Calculated properties

Calculations on Sc1 Te2 Tl1 (R-3m) (temperature: 300) with HSE yield a HSE06 lattice thermal conductivity κ_lat in the c direction at room temperature from the phonon Boltzmann equation of 0.70 W m-1 K-1.
Calculations on Hf1 O4 Sn1 (Cmmm) (temperature: 300) with HSE yield a HSE06 lattice thermal conductivity κ_lat in the c direction at room temperature from the phonon Boltzmann equation of 47.95 W m-1 K-1.
With HSE, we obtain for Mo2 O7 Sr1 (P2_1/c) (temperature: 300) a HSE06 lattice thermal conductivity κ_lat in the c direction at room temperature from the phonon Boltzmann equation of 0.70 W m-1 K-1.
With HSE, we obtain for orthorhombic ZnGeN2 (Pna2_1) (temperature: 300) a HSE06 lattice thermal conductivity κ_lat in the c direction at room temperature from the phonon Boltzmann equation of 68.18 W m-1 K-1.
Calculations on Ce1 Cu2 O4 Sr1 (P2/m) (temperature: 300, grain: 50) with HSE yield a HSE06 lattice thermal conductivity κ_lat in the c direction at room temperature from the phonon Boltzmann equation of 16.69 W m-1 K-1 and a ratio of polycrystalline to single-crystal lattice thermal conductivity for 50 nm grains at room temperature in HSE06 of 40 %.
With HSE, we obtain for N6 Re2 W1 Zr1 (Amm2) (temperature: 300) a HSE06 lattice thermal conductivity κ_lat in the c direction at room temperature from the phonon Boltzmann equation of 80.25 W m-1 K-1.
With HSE, we obtain for Ca1 Na1 S3 Tm1 (Imm2) (temperature: 300) a HSE06 lattice thermal conductivity κ_lat in the c direction at room temperature from the phonon Boltzmann equation of 3.21 W m-1 K-1.
Calculations on Ba1 Ge1 Hg1 Te4 (Ama2) (temperature: 300) with HSE yield a HSE06 lattice thermal conductivity κ_lat in the c direction at room temperature from the phonon Boltzmann equation of 0.59 W m-1 K-1.
With HSE, we obtain for BaIn4Se7 (Pc) (temperature: 300) a HSE06 lattice thermal conductivity κ_lat in the c direction at room temperature from the phonon Boltzmann equation of 0.33 W m-1 K-1.
With HSE, we obtain for beta-GaAlO3 (temperature: 300) a HSE06 lattice thermal conductivity κ_lat in the c direction at room temperature from the phonon Boltzmann equation of 22.52 W m-1 K-1.
Calculations on As1 O6 Sb1 Zn1 (P4_2nm) (temperature: 300) with HSE yield a HSE06 lattice thermal conductivity κ_lat in the c direction at room temperature from the phonon Boltzmann equation of 17.14 W m-1 K-1.
Calculations on Ca1 Li2 O2 (P-3m1) (temperature: 300) with HSE yield a HSE06 lattice thermal conductivity κ_lat in the c direction at room temperature from the phonon Boltzmann equation of 7.81 W m-1 K-1.
Calculations on P2 Sr1 Zn2 (P-3m1) (temperature: 300) with HSE yield a HSE06 lattice thermal conductivity κ_lat in the c direction at room temperature from the phonon Boltzmann equation of 6.08 W m-1 K-1.
Calculations on Cu2 Li1 S4 Ta1 (P-42m) (temperature: 300) with HSE yield a HSE06 lattice thermal conductivity κ_lat in the c direction at room temperature from the phonon Boltzmann equation of 1.92 W m-1 K-1.
With HSE, we obtain for chalcopyrite MgSiP2 (temperature: 300) a HSE06 lattice thermal conductivity κ_lat in the c direction at room temperature from the phonon Boltzmann equation of 25.37 W m-1 K-1.
Calculations on ZnIn2SnP4 (P-42m) (temperature: 300) with HSE yield a HSE06 lattice thermal conductivity κ_lat in the c direction at room temperature from the phonon Boltzmann equation of 44.55 W m-1 K-1.
Calculations on ordered LuI0.5Br2.5 (F222) (temperature: 300) with HSE yield a HSE06 lattice thermal conductivity κ_lat in the c direction at room temperature from the phonon Boltzmann equation of 0.56 W m-1 K-1.
With HSE, we obtain for ZnGa2GeN4 (I-42m) (temperature: 300, grain: 2) a HSE06 lattice thermal conductivity κ_lat in the c direction at room temperature from the phonon Boltzmann equation of 92.67 W m-1 K-1.
With HSE, we obtain for Be1 N2 Si1 (P-4m2) (temperature: 300) a HSE06 lattice thermal conductivity κ_lat in the c direction at room temperature from the phonon Boltzmann equation of 182.16 W m-1 K-1.
Calculations on ordered In0.2Al0.8N (I-4m2) (temperature: 300) with HSE yield a HSE06 lattice thermal conductivity κ_lat in the c direction at room temperature from the phonon Boltzmann equation of 42.25 W m-1 K-1.
Calculations on cubic BaSnO3 (temperature: 300, grain: 20) with HSE yield a HSE06 lattice thermal conductivity κ_lat in the c direction at room temperature from the phonon Boltzmann equation of 7.97 W m-1 K-1. Measurements on BaSnO3 (Pm-3m) find a thermal conductivity of 13.2 W/(m K) (single crystal, 300 K, 3-omega).
With HSE, we obtain for Ag1 La1 O6 Te1 Zn1 (P2_1) (temperature: 300) a HSE06 lattice thermal conductivity κ_lat in the c direction at room temperature from the phonon Boltzmann equation of 1.58 W m-1 K-1.
With HSE, we obtain for LaZnGeH (P3m1) (temperature: 300) a HSE06 lattice thermal conductivity κ_lat in the c direction at room temperature from the phonon Boltzmann equation of 6.35 W m-1 K-1.
With HSE, we obtain for ordered NaTa0.5Nb0.5O2 (P-3m1) (temperature: 300) a HSE06 lattice thermal conductivity κ_lat in the c direction at room temperature from the phonon Boltzmann equation of 3.18 W m-1 K-1.